Simulation summary

Calculations on SrNi₂Si₂N (I4/mmm, #139) (+3% uniaxial strain along [100]) with PBEsol yield a wavenumber of the lowest-lying optical phonon at the Brillouin zone centre (negative if imaginary) of 131.0 cm⁻¹.

With LDA, we obtain for In5GaS8 (I-4) (at 2 GPa) a mean atomic volume of 21 Å3/atom.

With MACE-MPA-0 (machine-learned potential), we obtain for SrAuZnGa (R3m, #160) a wavenumber of the lowest-lying optical phonon at the Brillouin zone centre (negative if imaginary) of 49.74 cm⁻¹.

With SCAN, we obtain for NaLiTa2S4 (P-3m1) (-0.5% biaxial strain in the (0001) plane) a calculated E_gap of 0.8 eV.

With PBEsol, we obtain for Zr₃BN (R32, #155) a ρ(300 K) of 91 μΩ·cm.

Calculations on K₄IBrCl₂F₄ (Amm2, #38) with PBEsol yield an E_form of -1.9 eV/atom.

Calculations on Y₆Zn₂AlIn₃ (I4mm, #107) with r2SCAN+SOC yield a N(E) within ~0.4 eV of EF of 0.535 states/eV per atom.

With HISS, we obtain for Pd₃HgO₆ (Cmmm, #65) a calculated direct gap Eg,dir of 1.768 eV.

Calculations on Ca₃AlAsO₃ (P6₃/mmc, #194) with BLYP yield a directionally averaged hole effective mass (harmonic mean) of 0.549 m₀.

With r2SCAN+D3(BJ), we obtain for InAlTe₃ (Cmc2₁, #36) an E_form of -0.4 eV/atom.

With PBEsol, we obtain for CaLaPdCu (Amm2) (remark: without LO-TO splitting) a top zone-centre optical mode of 183 cm⁻¹.

Calculations on NbMoRh2Pt2Zn2 (C222) with r2SCAN yield an E_form of -0.4 eV/atom.

Calculations on Sn₅GeSi₄C₂ (Cm, #8) (+2% biaxial strain in the (001) plane) with HSE06 yield a calculated E_gap of 0.0 eV.

Calculations on TiZnGa2 (C2/m) with PET-OMat-S (machine-learned potential) yield a mean atomic volume of 15 Å3/atom.

With optPBE-vdW, we obtain for RuIrGeSi (Cmmm, #65) an E_form of -0.2 eV/atom.

With PBEsol, we obtain for Hg4STe3 (P3m1) an elastic stiffness coefficient c44 of 11.24 GPa, a polycrystalline Poisson's ratio ν (Hill average) of 0.365, a polycrystalline longitudinal elastic wave velocity vl of 2.793 km s⁻¹, a polycrystalline shear wave velocity of 1.286 km s⁻¹ and a θD^el of 135.7 K.

As measured, unstrained LiSO3F (C2/m) has a volume of 13.50 Å³/atom (diffraction). With CHGNet 0.3.0+D3(BJ) (machine-learned potential), we obtain for LiSO3F (C2/m) (-0.75% biaxial strain in the (001) plane) a mean atomic volume of 12 Å3/atom.

Calculations on HfPdNiAl (F4̄3m, #216) with SevenNet-l3i5 (machine-learned potential) yield an E_form of -0.7 eV/atom.

Calculations on ordered Si₀.₅Ge₀.₅O₂ (I4̄, #82) (1 + 1 superlattice) with r2SCAN yield a mean atomic volume of 15 Å3/atom.

Calculations on Ta₂NbV₂N₅ (P3m1, #156) with AM05 yield a mean atomic volume of 10 Å3/atom.

With PBEsol, we obtain for MgCeSn (I4/mmm) (+2% biaxial strain in the (100) plane) a c-axis length of 16.42 Å, a mass density of 5.821 g/cm^3, an average nearest-neighbor distance ⟨dNN⟩ of 3.126 Å, a min. Sn–1NN distance of 3.079 Å, a distance from tin to the furthest atom in its first coordination sphere of 3.267 Å and a lattice strain Δd/d0 of the (100) planes of -1.512 %.

With HSE06, we obtain for OsGaOCl4 (C2/m) a N(E) within ~0.2 eV of EF of 0.272 states/eV per atom.

With optB88-vdW, we obtain for Ba₃SrI₄Br₄ (Pm, #6) (remark: doubtful: it includes the strain energy of another functional's geometry) an excess enthalpy over a mechanical mixture of Pnma BaIBr and Pnma SrIBr of 3.555 meV atom⁻¹.

With HSE06, we obtain for NiCu₂ (I4/mmm, #139) (-1.6% uniaxial strain along [110]) a calculated E_gap of 0.0 eV.